Calculated properties

PBEsol run on antiperovskite Sr3PbO finished: average volume per atom = 26.9 A^3/atom [measured: volume = 27.32 Å³/atom (diffraction)]
PBE run on Mn5 Nb5 Si6 in P31m, no. 157, at 6 GPa finished: unit-cell parameter a = 7.152 Å, unit cell dimension c = 5.002 Å, density ρ = 6.803 g/cm³, mean nearest-neighbor separation = 2.443 Å, distance from niobium to the closest atom in its first coordination shell = 2.444 Å, longest Nb bond length in the first coordination shell = 3.202 Å
LDA run on tungsten diselenide, 2D slab finished: electron affinity = 3.67 eV
LDA run on ordered InGa0.5Al0.5O3 in P-6m2, no. 187 finished: average volume per atom = 11.0 A^3/atom